At the r²SCAN level, Cu1 In1 Mg1 Sn1 (space group No. 156) (remark: doubtful) shows an average band velocity magnitude at EF of 9.455 10⁵ m/s.

According to r²SCAN, S2 Se1 Te1 Zn4 (space group No. 82) (+2% biaxial strain parallel to (100)) has a calculated VBM–CBM gap of 1.92 eV.

At the TM level, Nb1 Si2 Ta2 Zr1 (space group No. 107) shows a calculated VBM–CBM gap of 0.00 eV.

According to HSE06, As1 Mg1 P1 Sn1 (space group No. 160) (in the unit cell of CdSnPAs) has a calculated VBM–CBM gap of 0.32 eV.

According to HISS, Al1 Cu1 Ir1 Nb1 (space group No. 216) has a Poisson's ratio from the Hill-averaged bulk and shear moduli of 0.381.

According to MACE-MPA-0 (machine-learned potential), Ge1 O7 Si1 Sn1 Zr1 (space group No. 1) has a formation enthalpy of -2.49 eV per atom.

At the PBEsol level, zircon-type LuVO4 (space group I41/amd) shows a volumetric mass density of 6.351 g/cc, a mean nearest-neighbour distance of 1.794 Å, a lattice parameter a of 7.006 Å, a unit-cell edge length c of 6.176 Å and an average Lu-site bond length (8 nearest neighbors) of 2.314 Å. As measured, LuVO4 (I41/amd) has a density of 6.266 g/cm³ (zircon-type, single crystal, 296 K, X-ray density, single-crystal X-ray diffraction) and a = 7.027, c = 6.231 Å (295 K, powder XRD).

According to PBEsol, Mo2 Ta1 W3 (space group No. 123) has a room-temperature resistivity of 5.1 μΩ·cm.

At the r²SCAN level, Sr2TaNO3 (space group Cmcm) (-3.6% biaxial strain in the (010) plane) shows a calculated VBM–CBM gap of 1.17 eV.

According to r²SCAN, F6 Hf1 Li1 Rb1 (space group No. 149) (remark: doubtful) has a direction-averaged hole mass mh (harmonic mean) of 6.182 m_0.

According to MACE-MPA-0 (machine-learned potential), In1 Zr2 (space group No. 194) (remark: without LO-TO splitting) has a highest Γ-point phonon frequency of 178 cm-1.

According to r²SCAN, Co4 Nb3 Zn1 (space group No. 166) has a formation enthalpy of -0.15 eV per atom.

According to r²SCAN, Cu2ZnTiS2Se2 (space group Fmm2) has an effective mass of electrons of 1.17 m_0.

At the SCAN+rVV10 level, Ba2 Cd1 In1 (space group No. 225) (in the unit cell of Ba2ZnIn) shows a density of states N(E) averaged over approximately EF ± 0.2 eV of 0.730 states/eV per atom and an average band velocity magnitude at EF of 4.973 10⁵ m/s.

According to PBEsol, Al3 B1 N2 P2 (space group No. 8) has an effective mass of electrons of 0.48 m_0.

According to r²SCAN, AlIn3AsSb3 (space group Pmm2) has a formation enthalpy of -0.28 eV per atom.

According to HSE06, N3 Sc1 W1 (space group No. 161) has a calculated smallest valence-to-conduction band gap at the same k-point of 2.516 eV.

At the OFR2 level, Ag1 Au3 Zn4 (space group No. 166) (pressurized to 10 GPa) shows a calculated VBM–CBM gap of 0.00 eV.

According to PET-OMat-S (machine-learned potential), Li2TlBiBr6 (space group R-3) has a second-order elastic constant C44 of 4.60 GPa, a Poisson's ratio from the Hill-averaged bulk and shear moduli of 0.291, a longitudinal sound velocity vl (polycrystalline) of 2.196 km s⁻¹, a vt (polycrystal) of 1.192 km s⁻¹ and a Debye temperature from elastic constants of 121.3 K.

At the PET-OMat-S (machine-learned potential) level, Co4 Ni1 (space group No. 71) shows a lowest optical phonon frequency at Γ (imaginary shown as negative) of 114.9 cm-1.

According to r2SCAN+rVV10, Al1 B1 N2 (space group No. 8) has a mean atomic volume of 8.9 Å³ per atom.

At the r2SCAN+rVV10 level, PtNi (space group R-3m) (-0.5% biaxial strain in the (11-20) plane) shows a mean atomic volume of 13.1 Å³ per atom.

At the r²SCAN level, B1 Ga3 N3 P1 (space group No. 156) shows a lowest optical phonon frequency at Γ (imaginary shown as negative) of 102.8 cm-1, a direction-averaged lattice contribution to the thermal conductivity at 300 K of 133.4 W m⁻¹ K⁻¹, a phonon thermal conductivity κph in the plane normal to c at 300 K of 152.5 W m⁻¹ K⁻¹, a κL along the c axis at 300 K of 95.15 W m⁻¹ K⁻¹ and a directionally averaged lattice thermal conductivity at 300 K without isotope scattering of 148.1 W m⁻¹ K⁻¹.

According to rVV10, monoclinic NO2 (pressurized to 4 GPa) has a calculated smallest valence-to-conduction band gap at the same k-point of 2.319 eV.

At the SOGGA level, In4NAs3 (space group Pmm2) shows a mean atomic volume of 24.1 Å³ per atom.

According to HSE12, Ba1 In4 S4 Se4 Sr1 (space group No. 21) (pressurized to 4 GPa) has a lowest optical phonon frequency at Γ (imaginary shown as negative) of 40.38 cm-1.

According to HSE06, Cl4 In1 K1 (space group No. 88) has a calculated VBM–CBM gap of 5.00 eV.

According to PBEsol, Hg2SnPbP4 (space group I-4) has a second-order elastic constant C44 of 37.44 GPa, a Poisson's ratio from the Hill-averaged bulk and shear moduli of 0.308, a longitudinal sound velocity vl (polycrystalline) of 3.788 km s⁻¹, a vt (polycrystal) of 1.997 km s⁻¹ and a Debye temperature from elastic constants of 225.1 K.

According to r²SCAN, Na4 P2 Ra1 (space group No. 166) (-3% [1-100] uniaxial strain, lateral dimensions fixed) has an energy relative to the unstrained structure of 5.405 meV/atom and an applied uniaxial stress (σ > 0 for tension) of -2.263 GPa.

At the LDA level, Al1 Co1 Ti1 (space group No. 107) shows a lowest optical phonon frequency at Γ (imaginary shown as negative) of 195.2 cm-1.

According to PET-OMat-S (machine-learned potential), CuAg4In3 (space group P-6m2) has a bulk modulus B0 of 60 GPa.

At the DD-r2SCANH level, B2AsSb (space group P-4m2) shows a calculated VBM–CBM gap of 1.41 eV.